[Boltzmann equation in r2SCAN+rVV10] CsLiZnTe₂ (space group I-4m2): coherence fraction κ_C/(κ_P + κ_C) at 300 K from r2SCAN BTE calculations = 3.00 %, max-to-min anisotropy ratio of the phonon thermal conductivity at 300 K from r²SCAN BTE calculations = 1.69, minimum over directions of the lattice thermal conductivity κ_l at 300 K from r2SCAN Boltzmann transport = 1.25 W m-1 K-1, mean ratio of phonon line width to phonon frequency at 300 K (DFT-BTE, r2SCAN) = 1.80 %, isotropically averaged lattice contribution to the thermal conductivity at 300 K (vdW-corrected r2SCAN) = 1.83 W m-1 K-1
[Boltzmann equation in r2SCAN+rVV10] AgAlSnSe4 (space group I-4): coherence fraction κ_C/(κ_P + κ_C) at 300 K from r2SCAN BTE calculations = 3.18 %, max-to-min anisotropy ratio of the phonon thermal conductivity at 300 K from r²SCAN BTE calculations = 1.08, minimum over directions of the lattice thermal conductivity κ_l at 300 K from r2SCAN Boltzmann transport = 1.94 W m-1 K-1, mean ratio of phonon line width to phonon frequency at 300 K (DFT-BTE, r2SCAN) = 2.18 %, isotropically averaged lattice contribution to the thermal conductivity at 300 K (vdW-corrected r2SCAN) = 2 W m-1 K-1
[Boltzmann equation in r2SCAN] MgScAlO4 (space group R3m): coherence fraction κ_C/(κ_P + κ_C) at 300 K from r2SCAN BTE calculations = 1.48 %, max-to-min anisotropy ratio of the phonon thermal conductivity at 300 K from r²SCAN BTE calculations = 1.47, minimum over directions of the lattice thermal conductivity κ_l at 300 K from r2SCAN Boltzmann transport = 17.70 W m-1 K-1, mean ratio of phonon line width to phonon frequency at 300 K (DFT-BTE, r2SCAN) = 1.43 %, κ_l,avg (300 K, phonon BTE, r2SCAN) = 23.29 W m-1 K-1, mean phonon thermal conductivity κ_ph at 300 K and 20 nm grain size calculated with the r2SCAN functional = 7.63 W m-1 K-1; vs observed: MgScAlO4 (R-3m): thermal conductivity 4.2 W/(m K) (295 K, laser flash)
[Boltzmann equation in r2SCAN] Lu2ZrO5 (space group Cmcm): coherence fraction κ_C/(κ_P + κ_C) at 300 K from r2SCAN BTE calculations = 2.36 %, max-to-min anisotropy ratio of the phonon thermal conductivity at 300 K from r²SCAN BTE calculations = 1.60, minimum over directions of the lattice thermal conductivity κ_l at 300 K from r2SCAN Boltzmann transport = 8.69 W m-1 K-1, mean ratio of phonon line width to phonon frequency at 300 K (DFT-BTE, r2SCAN) = 1.69 %, mean phonon thermal conductivity at 300 K calculated with the r2SCAN functional = 11.8 W m-1 K-1